Simulation summary

| Compound | Space group | System | Functional | Lowest direct Eg^QP (G0W0 from r2SCAN) [eV] | Smallest vertical gap minus band gap by single-shot GW on r2SCAN orbitals [eV] | measured |
|---|---|---|---|---|---|---|
| ordered Cs0.5Rb0.5Br | Fm-3m | start: r²SCAN | G0W0@r²SCAN | 7.27 | 0.06 | - |
| pure-silica chabazite (O2Si) | - | start: r²SCAN | G0W0@r²SCAN | 10.11 | 0.00 | O2Si (P42/mnm): optical gap 8.75 eV (single crystal, 290 K, optical absorption threshold) |
| AsCsZn | P6_3/mmc | start: r²SCAN | G0W0@r²SCAN | 1.41 | 0.03 | - |
| O5SSi | I422 | start: r²SCAN | G0W0@r²SCAN | 10.05 | 0.00 | - |
| Na2O | Fm-3m | start: r²SCAN | G0W0@r²SCAN | 4.56 | 0.00 | - |
| GeK2Sc2Se5 | R3m | start: r²SCAN | G0W0@r²SCAN | 2.97 | 0.70 | - |
| BLiO8S2 | C2 | - | G0W0@r²SCAN | 11.01 | 0.33 | - |
| GeLi2MgO4 | Pmn2_1 | start: r²SCAN | G0W0@r²SCAN | 7.21 | 0.00 | band gap 5.47 eV (orthorhombic Pmn2_1, powder, 300 K, diffuse reflectance spectroscopy) |